DFT results

compound & space group & case & expt. & method & remark & result \\
\hline
lead bismuth tantalum oxide (Pb2BiTaO6) & Pmm2 & - & - & r²SCAN+rVV10 & - & lattice constant a 3.923 Å; lattice constant b 7.936 Å; lattice constant c 5.312 Å; density 9.041 g/cm³; mean distance to the nearest neighbour 2.084 Å \\
In8Te2Se3S3 & Cm & - & - & PET-OMat-S+D3(BJ) (machine-learned potential) & - & shear modulus (Hill average) 12.29 GPa; Young's modulus (Hill average) 31.93 GPa; Poisson's ratio (Hill average) 0.298 \\
B1 niobium(IV) carbide & - & - & volume = 11.16 Å³/atom (diffraction) & LDA & - & volume 10.8 Å³ per atom \\
platinum nickel germanide (Pt4NiGe5) & P3m1 & - & - & revTPSS & doubtful: it includes the strain energy of another functional's geometry & formation energy -0.29 eV per atom \\
vanadium platinum telluride (VPtTe4) & P2/m & pressure: 2 GPa & - & PBEsol & - & density of states within about 0.2 eV of the Fermi level 0.584 states/eV per atom; spin polarisation near the Fermi level 45.34 %; largest spin moment on one atom 1.476 μB \\
ordered Rb0.5Li0.5F & C2/c & uniaxial strain ε = +2.4% along [100] & - & MACE-MPA-0 (machine-learned potential) & - & energy relative to the unstrained cell 1.320 meV/atom; uniaxial stress, positive in tension 1.035 GPa \\
Mo-Pt compound MoPt9 & P-6m2 & - & - & PET-MAD-S 1.6 (machine-learned potential) & - & formation energy -0.03 eV per atom \\
iron nickel boride (FeNiB) & Fmmm & uniaxial strain ε = +3% along [001] & - & PBE & - & theoretical band gap 0.00 eV \\
NiPt3Ge2Si2 & Pm & ε_biax = -1.2% in the (001) plane & - & PBE & - & longest distance from Ni to its first shell of neighbours 3.025 Å; strain normal to the (001) plane 1.307 % \\
iridium palladium nickel silicide (IrPdNi2Si4) & Pm & ε_biax = +1% in the (010) plane & - & PBEsol & - & lattice constant a 5.310 Å; lattice constant b 3.349 Å; lattice constant c 5.956 Å; density 8.283 g/cm³; mean distance to the nearest neighbour 2.334 Å; shortest distance from Ni to its first shell of neighbours 2.274 Å \\
ordered Hf0.75Ti0.25N & R-3m & - & - & LDA & - & density of states within about 0.2 eV of the Fermi level 0.325 states/eV per atom \\
TaNb5Bi6 & Cm & - & - & r2SCAN & - & formation energy 0.30 eV per atom \\
PbFCl-type SrFBr & - & +5.4% shear deformation between [001] and [110] & - & r2SCAN & - & hole mass (harmonic mean over directions) 1.512 m_e; energy relative to the unstrained cell 5.795 meV/atom; shear stress 1.554 GPa \\
Pt3NbS6Se2 & P2/m & - & - & LDA (VWN) & doubtful & density of states within about 0.4 eV of the Fermi level 0.367 states/eV per atom \\
wurtzite InN & P63mc & - & InN (F-43m): highest zone-centre phonon = 457 cm⁻¹ (film, Raman scattering) & PET-MAD-S 1.6 (machine-learned potential) & without LO-TO splitting & highest zone-center phonon 571 cm⁻¹ \\
Mo4S5SeTe2 & Cm & +0.75% biaxial strain in the (100) plane & - & rev-vdW-DF2 & - & longest distance from Mo to its first shell of neighbours 2.725 Å; strain normal to the (100) plane -0.368 % \\
LiPSe2 & Cc & - & - & PBE & - & electron effective mass 0.38 electron masses \\
SrCaGaTaO6 & I-4 & +3.6% biaxial strain in the (001) plane, other dimensions held & - & r2SCAN & - & energy relative to the unstrained cell 32.96 meV/atom; mean in-plane stress, positive in tension 11.52 GPa \\
sodium lithium manganese fluoride (NaLi5Mn3F18) & C2 & - & - & r2SCAN & - & magnetic moment 0.33 μB per atom \\
germanium oxide (GeO2) & C2221 & ε_biax = -1% in the (001) plane & - & PBE & doubtful & hole mass (harmonic mean over directions) 3.835 m_e \\
SiO2 & Cmcm & +1% biaxial strain in the (100) plane & - & PBEsol & - & energy relative to the unstrained cell 0.988 meV/atom; mean in-plane stress, positive in tension 0.704 GPa \\
AlB3N4 & Imm2 & pressure: 1.5 GPa & - & PBE+D3(BJ) & - & theoretical band gap 2.06 eV \\
tantalum molybdenum nitride (TaMoN2) & Imm2 & - & - & MACE-MPA-0 (machine-learned potential) & without LO-TO splitting & highest zone-center phonon 530 cm⁻¹ \\
α-cadmium(II) sulfate & - & uniaxial strain ε = -1.5% along [001] & - & PBE0@PBE & - & theoretical smallest direct gap 5.918 eV \\
sodium scandium hafnium oxide (NaScHf2O6) & I-42m & in the unit cell of NaScTi2O6 & - & PBE & - & theoretical band gap 3.40 eV \\
R-niobia & C2/m & uniaxial strain ε = +2% along [100] & - & PBEsol & - & longest distance from Nb to its first shell of neighbours 2.231 Å; mean transverse strain -0.684 % \\
lanthanum orthotantalate (LaTaO4) & Cmc21 & - & - & LDA & doubtful: it includes the strain energy of another functional's geometry & formation energy -3.57 eV per atom \\
RbInSe & Cmcm & - & - & WC & - & formation energy -0.60 eV per atom \\
Rh-Co compound RhCo & P-6m2 & - & - & PBE & - & magnetic moment 1.23 μB per atom \\
tungsten hafnium silicide (WHfSi2) & P-6m2 & - & - & PBE & - & bulk modulus 157 GPa \\
LaMn9Si2 & I41/amd & - & - & PBE & - & formation energy -0.10 eV per atom \\
TiV2 & Fd-3m & +0.75% uniaxial strain along [111] & - & PET-OMat-S (machine-learned potential) & - & volume 15.0 Å³ per atom \\